DFT results

Formula & Space group & System & Theory & Remark & Result & experiment \\
\hline
titanium ditelluride (TiTe2) & Fd-3m & - & HSE06 & doubtful: it includes the strain energy of another functional's geometry & E_f -0.8 eV per atom & TiTe2 (P-3m1): formation enthalpy -50.9 kcal/mol \\
AgHS & Aem2 & +1.5% (100) biaxial strain & GW (G0W0 from PBEsol) & - & calculated direct band gap 3.759 eV & - \\
ZnCa4 & I4/mmm & at the lattice parameters of Sr4Zn & r²SCAN & - & calculated band-gap energy 0.0 eV & - \\
SnCoLa3 & Pm-3m & -1.6% (111) biaxial strain & OFR2 & - & calculated band-gap energy 0.0 eV & - \\
ZrHfCa2SbP3 & Pm & - & HSE06 & - & mean atomic volume 23 Å3/atom & - \\
Zn4CdSe3Te2 & Imm2 & - & LDA & - & mean atomic volume 25 Å3/atom & - \\
Ga3InAs2P2 & Amm2 & - & PET-MAD-S 1.6 (machine-learned potential) & - & E_f -0.4 eV per atom & - \\
In5Mg3Ir4 & P-43m & - & OFR2 & - & E_f -0.3 eV per atom & - \\
CdCu4Sc & F-43m & (110) biaxial strain, ε_∥ = +2.4%, ε_⊥ = 0 & PET-MAD-S 1.6 (machine-learned potential) & - & lowest zone-center optical phonon frequency (negative if imaginary) 110.7 cm^-1 & - \\
zinc telluride (ZnTe) & F-43m & applied [110]–[001] shear of +0.75% & PET-OMAD-S (machine-learned potential) & - & strain energy 0.142 meV/atom; shear component of the stress tensor 0.228 GPa & - \\
beta-lead dioxide & P4_2/mnm & +1% (110) biaxial strain & r²SCAN & - & cell length a 5.000 Å; c lattice constant 3.439 Å; mass per unit volume 9.240 g/cm3; average nearest-neighbour interatomic distance 2.175 Å; shortest O–neighbor distance in the first coordination shell 2.162 Å; longest O–X distance (X = first-shell neighbor) 2.199 Å & unstrained PbO2 (P42/mnm): a = 4.957, c = 3.387 Å (diffraction); unstrained PbO2 (tetragonal, P42/mnm): density 9.38 g/cm³ \\
GaAl2In2P4As & Imm2 & - & PBEsol & doubtful & low-frequency dielectric constant 13 & - \\